Task: estimate the PBEsol result for the (100) surface of magnesium iron fluoride MgFeF4 (#65) (6.7 Å slab).
Answer: surface formation energy 0.5 J/m²

In experiments on bulk In3PAs2 (alloy, F-43m), the band gap is 0.7 eV (0 K, transmission edge and photoluminescence).
Q: What does PBEsol give for the In3PAs2 (11-20) surface (#156) (6.4 Å slab)?
A: The calculated smallest direct gap is 0.765 eV.